We ran HSE03 on YTiVIr₂ intermetallic (I4̄m2) and found that its softest optical mode frequency at q = 0 (negative if unstable) is 116.4 cm⁻¹.
When the magnesium lead zinc telluride Mg₂PbZnTe₄ (Pm) (+1.5% [100] uniaxial strain) is calculated with PBEsol, the optical absorption threshold at 10 per micron is 1.879 eV, the reflectance at 589 nm is 37.90 %, the refractive index at a wavelength of 589 nm is 4.011, the Im(ñ) at 589 nm is 0.851, the refractive index at a wavelength of 193 nm is 1.155 and the Im(ñ) at 193 nm is 2.160.
When the vanadium carbide V₂C (Pnma) is calculated with optB86b-vdW (remark: doubtful: it includes the strain energy of another functional's geometry), the formation enthalpy is -0.55 eV per atom. As measured, V2C (phase not stated) has a formation enthalpy of -147.5 kJ/mol, or -0.5096 eV/atom (298 K).
We ran vdW-DF on Hf₃SiO₈ (I4̄2m) and found that its hole effective mass (harmonic mean over directions) is 2.362 m_e.
When GaAl₄P₂As₃ (R3m) is calculated with r2SCAN, the formation enthalpy is -0.63 eV per atom.
When Ni₂CuAl intermetallic (Pmmn) is calculated with PBEsol, the formation enthalpy is -0.40 eV per atom. When Ni2CuAl (alloy, Pm-3m) is measured, the formation enthalpy is -155.6 kJ/mol (high-temperature direct reaction calorimetry).
When the magnesium chromium iron boride MgCrFe₂B₄ (Pmmm) is calculated with RPA@PBEsol (remark: doubtful: it includes the strain energy of another functional's geometry), the formation enthalpy is -0.27 eV per atom.
When SnSi₇C₈ (R3m) (+2% (0001) biaxial strain) is calculated with r2SCAN, the hole effective mass (harmonic mean over directions) is 0.618 m_e, the elastic strain energy is 14.47 meV/atom and the half-trace of the in-plane stress tensor (compression negative) is 10.24 GPa.
When In2Si2O7 (C2/m) (+1% uniaxial strain along [001]) is calculated with optB88-vdW, the computed lowest direct bandgap is 2.898 eV.
When the scandium rhodium gold boride Sc₂Rh₄Au₂B (I4/mmm) is calculated with MACE-MPA-0 (machine-learned potential), the c44 is 41.41 GPa, the Poisson's ratio (Hill) is 0.361, the polycrystalline longitudinal elastic wave velocity v_l is 4.662 km/s, the polycrystalline shear wave velocity is 2.175 km/s and the θ_D^el is 294.7 K.
When Al₄Ru₂CoCu intermetallic (Amm2) is calculated with PBEsol, the formation enthalpy is -0.58 eV per atom.
We ran r2SCAN on Cs₂SiH₆ (Fm3̄m) (+1% [001] uniaxial strain) and found that its elastic strain energy is 0.072 meV/atom and its uniaxial stress (+ tensile, − compressive) is 0.208 GPa.
When Ca₂Cu intermetallic (Pnma) is calculated with r2SCAN, the formation enthalpy is -0.02 eV per atom.
When TiCu₃ intermetallic (Pm3̄m) is calculated with r2SCAN, the density of electronic states g(E) within roughly 0.2 eV on either side of the Fermi level is 1.201 states/eV per atom, the mean magnitude of the group velocity on the Fermi surface is 2.682 10⁵ m/s, the spin polarization around the Fermi energy is 41.50 %, the c12 is 140.4 GPa, the c44 is 56.32 GPa and the maximum local spin moment is 0.996 μB.
When Nb₅Mn₄Rh intermetallic (P4/mmm) is calculated with r2SCAN, the density of electronic states g(E) within roughly 0.2 eV on either side of the Fermi level is 0.654 states/eV per atom.
We ran HSE06 on Co₅NiCu intermetallic (I4mm) (remark: doubtful: it includes the strain energy of another functional's geometry) and found that its formation enthalpy is -0.05 eV per atom.
We ran r2SCAN+rVV10 on the strontium vanadium iodide SrVI₄ (P2/m) (remark: doubtful: it includes the strain energy of another functional's geometry) and found that its formation enthalpy is -1.60 eV per atom.
When Co₃GeSi (Cmcm) (-0.8% (001) biaxial strain) is calculated with PBEsol, the net magnetization is 0.25 μB per atom.
We ran r2SCAN on the nickel selenide NiSe₂ (Pa3̄) and found that its density of electronic states g(E) within roughly 0.4 eV on either side of the Fermi level is 0.643 states/eV per atom.
We ran optB86b-vdW on MgZrCoIn intermetallic (F4̄3m) and found that its bulk elastic modulus is 109 GPa.
When MgTaCu₄ intermetallic (F4̄3m) (+1.5% (001) biaxial strain) is calculated with r2SCAN, the V/N is 13.8 Å³/atom.
We ran PBEsol on In₄B₂N₄AsP (Cm) and found that its softest optical mode frequency at q = 0 (negative if unstable) is 77.40 cm⁻¹.
We ran AM05 on Ba2SnOS3 (Immm) and found that its bulk elastic modulus is 62 GPa.
When ZnSiS (P3m1) is calculated with rev-vdW-DF2, the formation enthalpy is -0.06 eV per atom.